Computed values

compound & case & method & mean atomic volume [Å3/atom] & measured \\
\hline
face-centered cubic gold & 6 GPa & PW91 & 17.5 & Au (Fm-3m) at ambient pressure: volume 16.96 Å³/atom (diffraction) \\